Crystal, Space group, Theory, Volume [Å³/atom], experimental value
Al2InLa3, P-3m1, r2SCAN, 29, -
Zr4ZnSb, P4/mcc, r2SCAN, 21, -
Co3Al3Si4, Im-3m, r2SCAN, 13, -
Cl2Cs2I2Pd, Cmmm, r2SCAN+rVV10, 40, -
FeMnNi6, P4/mmm, r2SCAN, 11, -
C6H4INS2, P212121, r2SCAN+rVV10, 14, "volume = 14.65 Å³/atom (295 K, diffraction)"
GeP3Se4Y8, R-3m, r2SCAN, 24, -
Ir3La2Rh, R-3m, r2SCAN, 19, -
CdF7HfTl, Cmcm, r2SCAN, 16, -
Al4La2NiPd3, P-4m2, r2SCAN, 19, -
pyrochlore O7Rh2Y2, -, r2SCAN, 12, -
Br8In2NpPb, P2/m, r2SCAN+U, 39, -